Computed values

crystal  symmetry  case  functional  computed smallest direct gap [eV]  expt.
Al2Ga3InP6  P3m1, #156  -  OFR2  1.225  -
calcite CaCO3  -  external pressure of 5 GPa  r²SCAN  5.867  -
VAg2PO6  C2/m, #12  +1% equibiaxial strain in (010)  GLLB-SC  3.370  -
HfAu2Cl2Br4  C2/m, #12  -  rSCAN  1.896  -
chalcostibite CuSbS2  Pnma, #62  -  HSE  1.615  smallest direct gap 1.45 eV (powder, diffuse reflectance)
ZrCl4  I-42m  at 2 GPa  r2SCAN+D3(BJ)  4.545  -
SnGeSi4  Imm2  -  GGA-PBEsol  0.218  -
Cd2YSbO6  R3, #146  under +1.5% shear between [0001] and [11-20]  mBJ  3.878  -